Calculated properties

## BaLa<sub>4</sub>Cu<sub>4</sub>FeO<sub>13</sub> [P4/m, #83]
r2SCAN meta-GGA results
bulk modulus: 146 GPa

## Cu<sub>2</sub>Ga<sub>2</sub>Te<sub>3</sub>Se [C2, #5], temperature: 300
Boltzmann equation in PET-MAD, on a structure that the potential relaxed and DFT didn't results
average phonon thermal conductivity at 300 K from Boltzmann transport with an ML potential: 9.37 W m⁻¹ K⁻¹
phonon thermal conductivity in the direction of highest conductivity at 300 K from Boltzmann transport calculations with an ML potential: 10.07 W m⁻¹ K⁻¹
smallest eigenvalue of κ<sub>lat</sub> (ML potential, phonon BTE, T = 300 K): 8.99 W m⁻¹ K⁻¹
ratio of maximum to minimum directional lattice thermal conductivity at 300 K from the Boltzmann transport equation with a machine learning interatomic potential: 1.12
average isotopically pure lattice thermal conductivity at 300 K (BTE, machine-learning potential): 9.54 W m⁻¹ K⁻¹
relative coherence contribution to the lattice thermal conductivity at 300 K (BTE, machine-learned potential): 0.76 %

## Sc<sub>4</sub>GeN<sub>3</sub> [P6<sub>3</sub>/mmc, #194]
r2SCAN meta-GGA results
modulus of rigidity (G): 120 GPa
E-modulus: 289 GPa

## Hf<sub>5</sub>Al<sub>3</sub>N [P6<sub>3</sub>/mcm, #193]
r²SCAN, for the best-conducting or the mean polarisation results
remark: above a zero of ε1 at 1.07 eV that is too damped to count
lowest plasmon energy (best-conducting or mean polarization): 16.36 eV

## In<sub>10</sub>SnS<sub>14</sub> [Pm, #6]
r2SCAN meta-GGA results
crystallographic density D<sub>x</sub>: 4.77 g/cc
decomposition energy ΔE<sub>d</sub> (compound minus competing phases): 25 meV atom⁻¹
atomization energy per atom: 3.44 eV atom⁻¹
experimental value: In5Sn0.5S7 (alloy, monoclinic): density 4.89 g/cm³

## Sr2CuO3Cl [P4/nmm]
r²SCAN+U+rVV10 results
bulk modulus: 82 GPa

## YAlN<sub>2</sub> [Pmc2<sub>1</sub>, #26], (110) surface plane
r2SCAN meta-GGA results
surface energy per unit area: 1.29 J m⁻²

## Cd2ZnS3 [Cmc21], temperature: 600, bands: hse06, carriers: electrons, doping: 19
derived from AMSET without the carriers' screening of phonons (r²SCAN's bands fitted to HSE06's, with spin-orbit coupling), and from the phonons' Boltzmann equation (r²SCAN+rVV10) results
figure of merit zT at 600 K and optimal electron doping, with κ<sub>l</sub> scaled from its 300 K value: 0.062

## Pd2NbAl [P4/mmm]
r2SCAN meta-GGA results
crystallographic density D<sub>x</sub>: 9.15 g/cc
decomposition energy ΔE<sub>d</sub> (compound minus competing phases): 13 meV atom⁻¹
atomization energy per atom: 5.18 eV atom⁻¹
density of states at the Fermi energy: 0.58 per eV per atom

## cubic SnTe
r2SCAN meta-GGA results
ΔH<sub>f</sub>: -0.26 eV atom⁻¹
experimental value: formation enthalpy -61.9 kJ/mol (298.15 K)

## Bi<sub>2</sub>S<sub>3</sub> [Pnma, #62]
HSE06+D3 results
cell volume per atom: 23.6 Å³/atom
experimental value: volume 24.91 Å³/atom (diffraction)

## CaBeO<sub>2</sub> [P3<sub>1</sub>21, #152], temperature: 300, grain: 1
Boltzmann equation in r²SCAN results
direction-averaged lattice contribution to the thermal conductivity at 300 K from Boltzmann transport theory at the r2SCAN level: 9.35 W m⁻¹ K⁻¹
worst-direction phonon thermal conductivity k<sub>ph</sub> at 300 K (Boltzmann transport, r2SCAN): 8.75 W m⁻¹ K⁻¹
max-to-min anisotropy ratio of the phonon thermal conductivity at 300 K from r²SCAN BTE calculations: 1.21
mean fractional phonon linewidth at T = 300 K from r²SCAN Boltzmann transport calculations: 1.66 %
wave-like tunneling fraction of the lattice thermal conductivity at 300 K from the Boltzmann transport equation with r2SCAN: 5.08 %
average lattice thermal conductivity at 300 K for a grain size of 1 nm (BTE, r2SCAN): 1.35 W m⁻¹ K⁻¹

## Sr<sub>2</sub>CuO<sub>2</sub>Cl [R-3m, #166]
r2SCAN meta-GGA results
ΔH<sub>f</sub>: -2.38 eV atom⁻¹

## orthorhombic Nd<sub>2</sub>S<sub>3</sub>
r2SCAN meta-GGA results
cell volume per atom: 23.9 Å³/atom

## Y2ZrN2 [Immm]
r2SCAN meta-GGA results
cell volume per atom: 16.8 Å³/atom

## chalcopyrite BeGeAs<sub>2</sub>
r2SCAN meta-GGA results
phononic thermal conductivity κ<sub>ph</sub> parallel to the crystallographic a axis at 300 K from the BTE at the r2SCAN level: 46.46 W m⁻¹ K⁻¹
phonon thermal conductivity along b at 300 K from r²SCAN Boltzmann transport calculations: 46.46 W m⁻¹ K⁻¹
lattice thermal conductivity along [001] at 300 K obtained by solving the BTE with r2SCAN force constants: 45.25 W m⁻¹ K⁻¹
Λ<sub>50</sub> at 300 K (phonon BTE, r2SCAN): 328.6 nm
average LTC at 300 K excluding isotope scattering, from r2SCAN Boltzmann transport calculations: 48.78 W m⁻¹ K⁻¹
τ<sub>4ph</sub>⁻¹/τ<sub>tot</sub>⁻¹ for heat-carrying modes (r2SCAN-BTE, T = 300 K): 6.0 %